According to r2SCAN meta-GGA, Sr2ZrHfO6 [P4/mmm, #123] (in the unit cell of Sr2ZrTiO6) has a conduction-band effective mass of 0.50 m₀. At the DFT (PBEsol) level, ordered HgS0.5Se0.5 [Cm, #8] shows a V/N of 27.2 Å3/atom. In the lab, TiO2 (Pbcn) shows a band gap of 3.18 eV (powder, nanostructure, valence-loss EELS and UV-VIS diffuse reflectance). According to HSEsol, TiO2-II [Pbcn] (-1% biaxial strain in the (001) plane) has a calculated bandgap energy of 4.04 eV. At the r2SCAN meta-GGA level, AuPb2Sn2 [Ccc2, #37] shows an a-axis length of 6.745 Å, a unit-cell parameter b of 12.08 Å, a lattice parameter c of 6.739 Å, a crystal density of 10.27 g/cm3 and an average nearest-neighbor distance of 2.928 Å. At the DFT (PBEsol) level, Ti3MoCN3 [Amm2, #38] (-3% (001) biaxial strain, out-of-plane dimension fixed) shows a near-Fermi-level density of states (DOS, window half-width ≈ 0.2 eV) of 0.319 states/eV per atom, a strain energy per atom of 47.97 meV per atom and a mean in-plane stress σ_∥ (positive = tensile) of -28.92 GPa. According to DFT (PBEsol), white tin (elemental tin) has a near-Fermi-level density of states (DOS, window half-width ≈ 0.2 eV) of 0.466 states/eV per atom and an average v_F of 12.97 10⁵ m/s. At the HSE06 hybrid DFT level, an atomically thin sheet of molybdenum(IV) selenide (MoSe2) shows an ionization potential of 5.71 eV. Measurements on unstrained ZnGeN2 (Pna21) find a highest zone-centre phonon of 785.9 cm⁻¹ (single crystal, polarized micro-Raman). At the PET-OMat-S+D3(BJ) (machine-learned potential) level, zinc germanium dinitride (ZnGeN2) [R3m, #160] (in the unit cell of ZnSiN2) (remark: without LO-TO splitting) shows a highest optical phonon frequency at Γ of 842 cm-1. According to r2SCAN meta-GGA, Ga5PAs4 [R3m] (+1% biaxial strain in the (0001) plane) has a conduction-band effective mass of 0.07 m₀. According to DFT (PBE), ordered Si0.125Ge0.875 [Cm, #8] (under biaxial strain of +1% in the (010) plane) has a V/N of 23.8 Å3/atom. According to PBE+D3(BJ), WMoS2Se2 [P-6m2] has a C13 of 11.66 GPa, a C33 of 65.06 GPa and a C44 of 21.76 GPa. Experimentally, K2PtCl4 (P4/mmm) has a density of 3.38 g/cm³ and a = 6.981, c = 4.105 Å (single crystal, 120 K, X-ray diffraction). According to DFT (PBEsol), potassium chloroplatinite (K2PtCl4) [P4/mmm, #123] has a crystal density of 3.489 g/cm3, an average nearest-neighbor distance of 2.554 Å, an a-axis length of 6.933 Å, a lattice parameter c of 4.109 Å and a mean bond length between the K site and its 8 nearest neighbours of 3.202 Å. According to PET-OMAD-S (machine-learned potential), Ga3As2Sb [I-4m2] (remark: without LO-TO splitting) has a highest optical phonon frequency at Γ of 245 cm-1. According to DFT-LDA, ordered Ge0.75Si0.25 [P3m1, #156] has a V/N of 21.2 Å3/atom. At the DFT-LDA level, Al3BP2As2 [Pmm2, #25] shows a conduction-band effective mass of 0.36 m₀. In the lab, Ag (Fm-3m) shows a volume of 16.87 Å³/atom (diffraction). At the DFT (PBEsol) level, face-centered cubic elemental silver shows a V/N of 16.6 Å3/atom.